Computed values

chalcopyrite CuGaS2 (I-42d) / DFT (PBEsol) / volume per atom 18.3 Å³/atom [observed: volume 18.75 Å³/atom (diffraction)]
Sc6InSnC2 (Fm-3m) / PET-OMAD-S (machine-learned potential) / volume per atom 18.1 Å³/atom
CaIn2 (P63/mmc) / DFT (PBEsol) / volume per atom 26.0 Å³/atom
ZrTaN2 (P-6m2) / DFT (PBEsol) / volume per atom 11.0 Å³/atom
rocksalt RbCl / r2SCAN+D4 / volume per atom 35.8 Å³/atom [observed: volume 35.63 Å³/atom (diffraction)]
Ta2WRu (P4/mmm) / DFT (PBE) / volume per atom 16.5 Å³/atom
ZnSO4 (I-4) / DFT-LDA / volume per atom 14.1 Å³/atom [observed: ZnSO4 (Pnma): volume 11.48 Å³/atom (diffraction)]
L12 Pt3Sn (Pm-3m), at 9 GPa / PET-OMAD-S (machine-learned potential) / volume per atom 15.4 Å³/atom [observed: Pt3Sn (Pm-3m) at ambient pressure: volume 16.00 Å³/atom (diffraction)]